Simulation summary

Formula  Symmetry  Case  Theory  Remark  Result  experiment
LiAlS2  P3m1  -3% biaxial strain in the (0001) plane  PET-OMat-S (machine-learned potential)  -  volume 19.2 Å³/atom  -
stannite-type CZTSe  -  -1.6% [100] uniaxial strain  r²SCAN  -  energy relative to the unstrained cell 0.835 meV/atom; uniaxial stress, positive in tension -0.690 GPa  -
CuO (cupric oxide)  P4₂/mmc, tetragonal  -  revPBE  -  volume 11.6 Å³/atom  CuO (C2/c): volume = 9.85 Å³/atom (diffraction)
hexagonal molybdenum ditelluride  -  under uniaxial strain of +3.6% in the [1-100] direction, other dimensions fixed  r²SCAN+rVV10  -  electron effective mass 0.76 m_e  -
NaAuTe  P6₃/mmc, hexagonal  +1% [0001] uniaxial strain  MACE-MPA-0 (machine-learned potential)  -  energy relative to the unstrained cell 0.203 meV/atom; uniaxial stress, positive in tension 0.233 GPa  -
Li8Se3O  Pm-3m  -  MACE-MPA-0 (machine-learned potential)  -  volume 15.6 Å³/atom  -
LaScTa₂O₈  Cm, monoclinic  biaxially strained by +0.75% in the (001) plane  PBEsol  -  volume 13.4 Å³/atom  -
PdPtS₂  P-3m1, trigonal  -  SevenNet-0 (machine-learned potential)  without LO-TO splitting  highest zone-center phonon 255 cm-1  -
Cd6S3Se2Te  P31m  -  PBE+D3(BJ)  -  electron effective mass 0.08 m_e  -
Bi₄O₄Cl₃Br  Amm2, orthorhombic  biaxially strained by -3% in the (001) plane  PBE+D3(BJ)  -  energy relative to the unstrained cell 17.52 meV/atom; mean in-plane stress, positive in tension -4.905 GPa  -
hcp palladium  -  -  r²SCAN  -  density of states within about 0.2 eV of the Fermi level 2.237 states/eV per atom; mean Fermi velocity 2.545 10⁵ m/s  -
TiTaWMo  Cmm2, orthorhombic  biaxially strained by -1.6% in the (010) plane  LDA  -  density of states within about 0.2 eV of the Fermi level 1.017 states/eV per atom; energy relative to the unstrained cell 8.525 meV/atom; mean in-plane stress, positive in tension -5.317 GPa  -
sphalerite-type cadmium selenide  -  -  MACE-MPA-0 (machine-learned potential)  -  volume 30.3 Å³/atom  CdSe (P63mc): volume = 28.05 Å³/atom (diffraction)
AgS  C2/c  -  PBE+D3(BJ)  -  density of states within about 0.4 eV of the Fermi level 0.380 states/eV per atom  -
HfTaSSe3  P3m1  -  r²SCAN+rVV10  -  volume 23.0 Å³/atom  -
SnSi₅  Imm2, orthorhombic  -  PBE  -  lowest optical phonon at the zone centre (negative if imaginary) 93.78 cm⁻¹  -
CdZnSSe  Pmm2, orthorhombic  biaxially strained by +0.75% in the (100) plane  PBEsol  -  lattice constant a 3.976 Å; lattice constant b 4.085 Å; lattice constant c 5.830 Å; density 5.065 g/cm³; mean distance to the nearest neighbour 2.426 Å; shortest distance from Cd to its first shell of neighbours 2.533 Å  -
ordered Cd₀.₅Hg₀.₅Te  P3m1, trigonal  -  PW91  doubtful: it includes the strain energy of another functional's geometry  formation energy -0.30 eV/atom  -
B1 yttrium nitride  -  -  optB88-vdW  -  volume 14.7 Å³/atom  volume = 14.50 Å³/atom (diffraction)
ordered Mg₀.₆Zn₀.₄O  R-3m, rhombohedral  -  MACE-MPA-0+D3(BJ) (machine-learned potential)  -  shear modulus (Hill average) 92.36 GPa; Young's modulus (Hill average) 234.4 GPa; elastic constant C11 309.9 GPa; elastic constant C12 103.2 GPa; elastic constant C13 94.04 GPa; elastic constant C33 319.0 GPa  -
Ta₂Se₅  Pmm2, orthorhombic  -  PBEsol  doubtful: it includes the strain energy of another functional's geometry  formation energy -0.31 eV/atom  -
Ta₂WMoSe₈  Imm2, orthorhombic  -  r²SCAN+rVV10  -  density of states within about 0.4 eV of the Fermi level 0.360 states/eV per atom  -
Sr2ZrTaO6  P4/mmm  -  SevenNet-0 (machine-learned potential)  -  elastic constant C44 51.13 GPa; Poisson's ratio (Hill average) 0.306; longitudinal speed of sound in a polycrystal 6.324 km/s; transverse speed of sound in a polycrystal 3.346 km/s; elastic Debye temperature 460.5 K  -
IF₃ (iodine trifluoride)  Cmc2₁, orthorhombic  shear strain of +4.5% between the [001] and [010] directions  revTPSS  -  electron effective mass 2.92 m_e  -
NaBiS2  R-3m  -1.6% biaxial strain in the (0001) plane  HSE06@PBE  -  calculated band gap 2.19 eV  NaBiS2 (alloy, Fm-3m): band gap = 1.4 eV (nanostructure, optical absorption)
ScAlO3  R-3c  at 5 GPa  r²SCAN  -  calculated band gap 4.55 eV  -
Pb₂HfTiO₆  R3m, rhombohedral  -  PBEsol  -  hole mass (harmonic mean over directions) 0.594 m_e; shear modulus (Hill average) 44.04 GPa; Young's modulus (Hill average) 119.9 GPa; energy relative to the Imm2 structure -0.22 meV/atom; Poisson's ratio (Hill average) 0.361  -
BaSrTi2O6  R3m  -3% biaxial strain in the (0001) plane  PBE  -  energy relative to the unstrained cell 24.60 meV/atom; mean in-plane stress, positive in tension -10.67 GPa  -
ordered Zr₀.₅Ti₀.₅Si  P2₁/m, monoclinic  biaxially strained by +1.6% in the (001) plane  MACE-MPA-0 (machine-learned potential)  -  energy relative to the unstrained cell 6.728 meV/atom; mean in-plane stress, positive in tension 4.049 GPa  -
ZnSnO2  P4mm  -  rev-vdW-DF2  -  electron effective mass 0.38 m_e  -
BaCaTi₂O₆  Amm2, orthorhombic  -  LDA  -  hole mass (harmonic mean over directions) 1.283 m_e  -
PtZnSn₂  P-3m1, trigonal  -  SevenNet-0 (machine-learned potential)  -  bulk modulus 69 GPa  -